{"formula": "Mg2AuAg", "sg": "I-4m2, #119", "xc": "DFT (PBEsol)", "cell volume per atom [A^3/atom]": 17.3}
{"formula": "HfRuIrAl", "sg": "F-43m", "case": "+1% uniaxial strain along [111]", "xc": "DFT-LDA", "cell volume per atom [A^3/atom]": 14.8}
{"formula": "SrAg2Se2", "sg": "P-3m1", "xc": "vdW-DF3-opt1", "cell volume per atom [A^3/atom]": 23.7}
{"formula": "ZrNbCGa", "sg": "P-3m1, #164", "xc": "DFT (PBEsol)", "cell volume per atom [A^3/atom]": 15.3}
{"formula": "CsKBe2Br6", "sg": "Cm, #8", "case": "under biaxial strain of -0.75% in the (100) plane", "xc": "PBEsol+D3(BJ)", "cell volume per atom [A^3/atom]": 27.7}
{"formula": "rhombohedral KNbO3", "sg": "R3m, #160", "case": "under biaxial strain of -2% in the (11-20) plane", "xc": "r2SCAN+D3(BJ)", "cell volume per atom [A^3/atom]": 12.5, "experiment": "unstrained KNbO3 (P4mm): volume 12.98 Å³/atom (diffraction)"}
{"formula": "W2SnS3Se3", "sg": "Cm, #8", "case": "under biaxial strain of -0.8% in the (001) plane", "xc": "HSE06+D3(BJ)", "cell volume per atom [A^3/atom]": 19.3}
{"formula": "V8Pd", "sg": "I4/mmm, #139", "case": "under 3 GPa pressure", "xc": "hybrid DFT (HSE06)", "cell volume per atom [A^3/atom]": 13.0}